First-principles data

[TASK] 2H-WTe2 in P63/mmc, +2% uniaxial strain along [0001]: theoretical VBM–CBM gap = 1.18 eV; vs measured: WTe2 (1T' monolayer, Pmn21): band gap = 0.06 eV (monolayer, film, ARPES)
[TASK] SiO2 in I41/amd: theoretical VBM–CBM gap = 8.80 eV; vs measured: SiO2 (amorphous, fused silica): band gap = 9.0 eV (298 K)
[HSE12+SOC] CuIrHf in Cmcm, -0.8% biaxial strain in the (010) plane: theoretical VBM–CBM gap = 0.00 eV
[DFT (LDA)] YScO2H2 in P-4m2: theoretical VBM–CBM gap = 2.87 eV
[DFT-HSE06] InAgZn in P-6m2: theoretical VBM–CBM gap = 0.00 eV
[DFT-PBEsol] BiTaNa2O6 in R3: theoretical VBM–CBM gap = 1.30 eV
[HSEsol] Fe2LaCaC2 in Imma: theoretical VBM–CBM gap = 0.00 eV
[HISS] orthorhombic AlYO3, -2.4% biaxial strain in the (001) plane, other dimensions held: theoretical VBM–CBM gap = 8.15 eV
[GW (G₀W₀@PBE)] Zn2CdS3 in I-4m2, -1.5% biaxial strain in the (001) plane: theoretical VBM–CBM gap = 2.60 eV
[r2SCAN+D3(BJ)] Ga2MgGeO6 in R3: theoretical VBM–CBM gap = 3.99 eV
[DFT-HSE06] GaB3Sb2As2 in Cm, +1% uniaxial strain along [010]: theoretical VBM–CBM gap = 0.48 eV
[DFT-PBEsol] CdCaF4 in P4/mmm: theoretical VBM–CBM gap = 4.09 eV